We ran LDA on GaAlN2 (P3m1) and found that its mean atomic volume is 10.7 Å³/atom.

When InGaAl2S6 (Cm) is calculated with GGA-PBE, the crystallographic density Dx is 3.450 g/cc, the mean nearest-neighbor separation is 2.330 angstrom, the length of lattice vector a is 16.04 angstrom, the unit-cell edge length b is 3.710 angstrom, the lattice constant c is 7.141 angstrom and the angle between the a and c axes of the conventional cell is 102.5 °.

We ran revPBE on PbTaSe2 (P-6m2, No. 187) (under an applied pressure of 1 GPa) and found that its density of electronic states g(E) within roughly 0.2 eV on either side of the Fermi level is 0.438 states/eV per atom and its mean carrier speed at the Fermi energy is 5.019 10⁵ m/s.

When chalcopyrite CuGaSe2 (I-42d) is calculated with GGA-PBEsol, the length of lattice vector a is 5.575 angstrom, the lattice constant c is 11.08 angstrom, the crystallographic density Dx is 5.617 g/cc, the mean nearest-neighbor separation is 2.397 angstrom, the shortest Ga–neighbor distance in the first coordination shell is 2.434 angstrom and the maximum first-shell bond length around gallium is 2.434 angstrom. Experimentally, CuGaSe2 (I-42d) has a = 5.6 Å (experimental value quoted from Hahn et al.) and a density of 5.56 g/cm³ (chalcopyrite).

When AlSc3O6 (R3, No. 146) is calculated with RPBE (remark: without LO-TO splitting), the maximum zone-center phonon frequency (no LO-TO splitting) is 636 cm^-1.

We ran optB88-vdW on NbTaLi2O6 (R3, No. 146) and found that its hole conductivity effective mass (directional harmonic mean) is 2.093 m₀.

When NiFeCl4 (C2/m, No. 12) is calculated with rev-vdW-DF2, the length of lattice vector a is 11.62 angstrom, the unit-cell edge length b is 3.470 angstrom, the lattice constant c is 6.060 angstrom, the crystallographic density Dx is 3.538 g/cc, the mean nearest-neighbor separation is 2.407 angstrom and the angle between the a and c axes of the conventional cell is 100.1 °.

We ran GGA-PBE on TiGe (P63/mmc, No. 194) and found that its density of states at the Fermi energy is 0.258 states/eV per atom, its mean carrier speed at the Fermi energy is 3.233 10⁵ m/s, its modulus of rigidity (Hill average) is 16.88 GPa and its Young's modulus (Voigt–Reuss–Hill average) is 47.36 GPa.

When a sheet of GeSe is calculated with GGA-PBE (remark: doubtful), the E_vac − E_VBM is 6.06 eV.

When GaAl2N3 (P3m1) (-1% biaxial strain in the (0001) plane) is calculated with GLLB-SC, the average electron effective mass is 0.31 m₀.

We ran r²SCAN on SnCdSe2 (R-3m) and found that its mean atomic volume is 25.2 Å³/atom.

When a sheet of BiSbS3 (biaxially strained in plane by +0.8%) is calculated with PET-OMat-S (machine-learned potential) (remark: without LO-TO splitting), the maximum zone-center phonon frequency (no LO-TO splitting) is 259 cm^-1.

When Pb2NbZrO6 (P4/mmm) is calculated with rVV10, the density of electronic states g(E) within roughly 0.2 eV on either side of the Fermi level is 0.464 states/eV per atom.

When Ni2IrFe2 (R-3m, No. 166) is calculated with MACE-MPA-0 (machine-learned potential) (remark: not the ground state), the mean atomic volume is 12.5 Å³/atom.

When Rh2LaAs2 (P4/nmm, No. 129) is calculated with vdW-DF, the mean atomic volume is 20.2 Å³/atom.

When MnNaKF4 (I4mm, No. 107) is calculated with PBE0, the highest spin moment of any atom is 4.171 μ_B.

When AlCuTi2 (P4/mmm, No. 123) is calculated with BLYP, the density of electronic states g(E) within roughly 0.2 eV on either side of the Fermi level is 1.133 states/eV per atom and the mean carrier speed at the Fermi energy is 2.978 10⁵ m/s.

We ran r²SCAN on Al4CoTh (Cmcm, No. 63) and found that its ΔHf is -0.48 eV/atom.

When CdCl2 (R-3m) is calculated with rev-vdW-DF2 (remark: without LO-TO splitting), the maximum zone-center phonon frequency (no LO-TO splitting) is 224 cm^-1.

We ran GGA-PBEsol on HfTiCN (P4/mmm, No. 123) (under biaxial strain of +2% in the (001) plane) and found that its min. optical phonon freq. at Γ (imag. as negative) is 218.2 cm^-1.

When ZrHfO4 (Pmmn, No. 59) (under biaxial strain of +2% in the (001) plane) is calculated with GGA-PBEsol (remark: doubtful), the min. optical phonon freq. at Γ (imag. as negative) is -65.17 cm^-1.

We ran GGA-PBE on CuAuHf4 (C2/m, No. 12) (under biaxial strain of -1% in the (001) plane) and found that its density of electronic states g(E) within roughly 0.2 eV on either side of the Fermi level is 0.495 states/eV per atom, its total energy per atom referenced to zero strain is 2.563 meV per atom and its avg. in-plane stress (+ = tension) is -1.969 GPa.

We ran GGA-PBEsol on WNi (R-3m) (remark: without LO-TO splitting) and found that its maximum zone-center phonon frequency (no LO-TO splitting) is 232 cm^-1.

We ran PBE+D3(BJ) on SnSeS (P3m1, No. 156) and found that its hole conductivity effective mass (directional harmonic mean) is 0.762 m₀.

We ran HSE06 on GeSi9 (I-4m2, No. 119) and found that its calculated minimum vertical band gap is 1.105 eV.

When monoclinic TaTe2 (C2/m, No. 12) is calculated with PBE+D3(BJ), the ΔHf is -0.36 eV/atom.

When Nb2InAsS4 (P-3m1, No. 164) is calculated with PET-OMat-S (machine-learned potential), the ΔHf is -0.76 eV/atom.

When Cd5SeTe4 (I4/mmm, No. 139) (under an applied pressure of 1 GPa) is calculated with revTPSS, the density of electronic states g(E) within roughly 0.2 eV on either side of the Fermi level is 0.395 states/eV per atom.

We ran GGA-PBE on NiTi2HfSi4 (Pm, No. 6) (uniaxial [001] strain of -1.5%) and found that its density of electronic states g(E) within roughly 0.2 eV on either side of the Fermi level is 0.480 states/eV per atom.

We ran rev-vdW-DF2 on VMoTe2Se2 (P3m1, No. 156) ((0001) plane strained biaxially by +1.5%, remaining dimensions unchanged) and found that its mean nearest-neighbor separation is 2.598 angstrom, its shortest Mo–neighbor distance in the first coordination shell is 2.569 angstrom and its maximum first-shell bond length around molybdenum is 2.735 angstrom.

When Li2H2AsCl (Pmm2, No. 25) is calculated with GGA-PBE, the crystallographic density Dx is 2.111 g/cc, the mean nearest-neighbor separation is 1.958 angstrom, the length of lattice vector a is 3.726 angstrom, the unit-cell edge length b is 4.346 angstrom, the lattice constant c is 6.132 angstrom and the avg. 1NN shell distance (As site) is 1.535 angstrom.

We ran PW91 on Zn2FeCr (P4/mmm, No. 123) (remark: not the ground state) and found that its density of electronic states g(E) within roughly 0.2 eV on either side of the Fermi level is 0.722 states/eV per atom, its mean carrier speed at the Fermi energy is 2.529 10⁵ m/s, its electron spin polarization in an energy window around EF is -31.34 % and its highest spin moment of any atom is 2.679 μ_B.